First-principles data

According to GGA-PBEsol, a Ca-on-Hf substitution (Ca_Hf) in HfO2 (Pca21) (1 in 8) has a computed largest energy gap near the Fermi level of 4.212 eV and a computed highest occupied to lowest unoccupied eigenvalue gap of 0.000 eV. As measured, undoped HfO2 (monoclinic, P21/c) has a band gap of 5.7 eV.
According to HSE12, the BaHfWN4(110) surface (P21/m) (7.9 Å film) has a computed electronic band gap of 3.18 eV.
According to GGA-PBEsol, a (010) film of Mg2NiGa3 (about 8 Å thick (on the ordered crystal's own axes), with Cd for the outermost Mg) has a work function Φ of 4.26 eV.
At the optB86b-vdW level, a Ba-on-La substitution (Ba_La) in KLaTi2O6 (Imm2) (1 in 4) (remark: doubtful: the moment doesn't fit the electron count, so bands are partly filled on this k-mesh) shows a total spin moment m_s of the cell of 0.628 μB and a max. atomic spin moment m_s of 0.032 μB.
At the GGA-PBEsol level, orthorhombic BaCu2Se2 shows an atomic volume of 20.8 Å³/atom. Measurements on it find a volume of 21.78 Å³/atom (diffraction).
At the HISS level, the CuSn2GaO4(100) surface (C2/m) (5.6 Å film) shows an electron affinity χ of 2.26 eV.
According to r²SCAN, a neutral Te vacancy (next to 1 Hf and 2 Nb) in a sheet of Hf2NbTe6 (27-atom cell) has a N(E) within ~0.4 eV of E_F of 0.373 states/eV per atom.
According to PBEsol+SOC, a Co-on-Al substitution (Co_Al) in Ag2Al2Se3Te (C2) (25% Co) (remark: doubtful: the moment doesn't fit the electron count, so bands are partly filled on this k-mesh) has a total spin moment m_s of the cell of 2.447 μB, a max. atomic spin moment m_s of 1.900 μB and a magnitude of the largest atomic orbital magnetic moment of 0.179 μB.
According to GW (G0W0@r2SCAN), Ge substituting for Nb in B-Nb2O5 (C2/c) (1 in 8) (remark: doubtful) has a computed largest energy gap near the Fermi level of 2.241 eV. Measurements on undoped Nb2O5 (phase not stated) find a band gap of 3.49 eV.
According to HSE, neutral interstitial C (C_i) in Zr3Ta4C7 (P1) (42-atom cell, from the pure elements) (remark: doubtful: it includes the strain energy of another functional's geometry) has an E_f of 4.07 eV.
According to r2SCAN+SOC, P substituting for Se (site 2 of 2) in Y5SbSe4 (C2/m) (1 in 20) has a N(E) within ~0.4 eV of E_F of 0.452 states/eV per atom.
At the evGW@r2SCAN level, NaLiV2S4 (P-3m1) shows a computed electronic band gap of 0.87 eV.